Simulation summary

TiV (space group P4/nmm) was studied in DFT-LDA, where its N(E) within ~0.2 eV of EF equals 1.606 states/eV per atom and its mean Fermi velocity ⟨vF⟩ equals 2.847 10⁵ m/s.
The (001) facet of Fe₁₃Si₂ (space group C2/m) (14.0 Å thick film) was studied in DFT (PBEsol), where its surface energy γ equals 3.27 J m⁻².
A cadmium-on-iridium substitution (Cd_Ir) (12-fold site) in Ir₃Si (space group I4/mcm) (doped with 16.7% cadmium) was studied in r2SCAN meta-GGA, where its unit-cell edge length a equals 5.386 Å, its cell length c equals 7.893 Å, its ⟨dNN⟩ (dopant site, 12-fold coordination) equals 2.760 Å and its change in average atomic volume equals 4.379 %.
Within DFT-LDA, Co₂B (space group I4/mcm) is found to have a N(E) within ~0.4 eV of EF of 1.091 states/eV per atom, a spin polarization near EF of -47.54 % and a largest on-site spin moment of 0.919 μB. Experimentally, it has an ordered moment of 0.81 μB (single crystal, for Co, magnetometry).